Computed values

crystal	symmetry	system	experiment	theory	remark	result
Sn2ZnZr	P4/mmm	on the lattice of ZrZnAl2	-	OFR2	-	density of states within about 0.2 eV of the Fermi level 0.441 states/eV per atom; mean Fermi velocity 7.160 10⁵ m/s
Ge4SSeTe2	R3m	at 6 GPa	-	r²SCAN	-	theoretical band gap 0.2 eV
Sn2AuSb	R-3m	+3% biaxial strain in the (0001) plane	-	SCAN+rVV10	-	density of states within about 0.2 eV of the Fermi level 0.450 states/eV per atom; mean Fermi velocity 9.373 10⁵ m/s; energy relative to the unstrained cell 9.420 meV/atom; mean in-plane stress, positive in tension 2.021 GPa
Al6NiCo3Ti2	I4mm	at 3 GPa	-	r²SCAN	without LO-TO splitting	top optical phonon 401 cm⁻¹
Mg5ZnTe6	P-31m	+1% uniaxial strain along [0001]	-	r2SCAN+rVV10	-	energy relative to the unstrained cell 0.710 meV/atom; uniaxial stress, positive in tension 0.892 GPa
CaLaAg2As2	P-3m1	on the lattice of CaLaPd2As2	-	HSE	-	theoretical band gap 0.0 eV
BiNb6Sb	Pm-3	-	-	PBEsol+DMFT	-	theoretical band gap 0.0 eV
AlZrC2	P4/mmm	-	-	DFT-LDA	-	energy of formation 0.0 eV per atom
NaBC	P63/mmc	+3% biaxial strain in the (0001) plane	-	WC	-	theoretical band gap 1.3 eV
ZnNb3	Pm-3m	on the lattice of Zr3Zn	-	PET-OMat-S (machine-learned potential)	without LO-TO splitting	top optical phonon 167 cm⁻¹
Cu2BrI	P42cm	-	-	MACE-MPA-0+D3(BJ) (machine-learned potential)	-	energy of formation -0.3 eV per atom
AgNi6Sb	P-6m2	-	-	GGA-PBEsol	without LO-TO splitting	top optical phonon 274 cm⁻¹
Ga5CuZr3	P-62m	-	-	r²SCAN	-	volume 17 Å³ per atom
ditantalum silicide	I4/mcm	+3% biaxial strain in the (001) plane	-	PET-OMAD-S (machine-learned potential)	-	energy relative to the unstrained cell 25.67 meV/atom; mean in-plane stress, positive in tension 8.630 GPa
Ni4Ti2ZrHfGe4	Pm	-	-	r2SCAN+rVV10	-	hole mass (harmonic mean over directions) 0.655 m_e; energy of mixing from HfTiNi2Ge2 and ZrTiNi2Ge2 in the R3m structure 0.233 meV/atom
GaTlLi2Te4	I-4	-	-	HISS	-	theoretical smallest direct gap 1.999 eV
AgCuRbFrTe2	C2/m	-	-	HSEsol	-	hole mass (harmonic mean over directions) 0.220 m_e; energy of mixing from FrRbAg2Te2 and FrRbCu2Te2 in the P-3m1 structure 5.173 meV/atom
L12 FePd3	Pm-3m	at 10 GPa	FePd3 (Pm-3m) at ambient pressure: ordered moment = 3 μB (for Fe, neutron diffraction)	MS-PBEl	-	density of states within about 0.2 eV of the Fermi level 0.694 states/eV per atom; mean Fermi velocity 3.827 10⁵ m/s; spin polarisation near the Fermi level -41.50 %; largest spin moment on one atom 3.399 μB
CsGeSbI6	P312	at 2 GPa	-	DFT-LDA	-	lowest optical phonon at the zone centre (negative if imaginary) -25.18 cm⁻¹
CaBa2SeO6	Fm-3m	-	-	r²SCAN	-	volume 14 Å³ per atom
L12 Rh3Sc	-	-	-	PBEsol+DMFT	-	theoretical band gap 0.0 eV
GeSi2C3	Cm	-1% biaxial strain in the (001) plane	-	GGA-PBEsol	-	volume 11 Å³ per atom
HgMgS2	P3m1	-	-	GGA-PBEsol	-	energy of formation -0.8 eV per atom
In4PdNi	P4/mmm	-	-	PET-OMat-S (machine-learned potential)	-	elastic constant C44 26.70 GPa; Poisson's ratio (Hill average) 0.340; longitudinal speed of sound in a polycrystal 3.656 km/s; transverse speed of sound in a polycrystal 1.802 km/s; elastic Debye temperature 217.1 K